{"compound": "Mg3O4H2", "space_group": "R-3m, rhombohedral", "method": "r²SCAN", "average volume per atom [Å³ per atom]": 8.5}
{"compound": "AcNaS2", "space_group": "P2/m, monoclinic", "method": "GGA-PBEsol", "average volume per atom [Å³ per atom]": 26.7}
{"compound": "Cu3KTe2", "space_group": "C2/m, monoclinic", "lab value": "volume = 23.66 Å³/atom (diffraction)", "method": "r2SCAN+rVV10", "average volume per atom [Å³ per atom]": 22.8}
{"compound": "YLiO2", "space_group": "Pnma, orthorhombic", "lab value": "YLiO2 (P21/c): volume = 12.87 Å³/atom (diffraction)", "method": "r²SCAN", "average volume per atom [Å³ per atom]": 12.4}
{"compound": "Nb2Ba5O10", "space_group": "Cmc2_1, orthorhombic", "method": "r²SCAN", "average volume per atom [Å³ per atom]": 17.1}
{"compound": "Ta2O5", "space_group": "I4_1/amd, tetragonal", "lab value": "Ta2O5 (Pmmm): volume = 12.73 Å³/atom (diffraction)", "method": "r²SCAN", "average volume per atom [Å³ per atom]": 13.8}
{"compound": "BaCuB2O5", "space_group": "C2", "lab value": "volume = 13.04 Å³/atom (diffraction)", "method": "r²SCAN", "average volume per atom [Å³ per atom]": 13.2}
{"compound": "Sn17PdSe36", "space_group": "P-3m1, trigonal", "method": "r2SCAN+rVV10", "average volume per atom [Å³ per atom]": 26.1}